When Sn₂GeO₆ [P4₂/mnm, No. 136] (pH: 7) is calculated with a Pourbaix diagram (r²SCAN, with tabulated energies of ions and oxides), the Pourbaix decomposition energy at pH 7 and 1.23 V is 0.03 eV/atom, the atomic fraction lost to dissolution or gas evolution at pH 7 and 1.23 V (excluding O and H) is 33 % and the volume ratio of oxygen-containing solid products to the parent phase at pH 7 and 1.23 V is 0.7.
We ran r²SCAN+rVV10 on Y₂C₂Te [I4₁/amd, No. 141] and found that its net spin moment is 0.00 μ_B/atom.
We ran RPBE on the ilmenite-type TiZnO₃(0001) surface (slab: large) and found that its RPBE adsorption energy of H₂O is -0.44 eV, its RPBE adsorption energy of NH₃ is -0.74 eV and its difference in adsorption energies ΔΔE_ads(H₂O − NH₃) at the RPBE level is 0.30 eV.
When SnAl₂₈C₂₀ [R-3, No. 148] is calculated with r2SCAN meta-GGA, the atomic volume is 12.0 Å3/atom.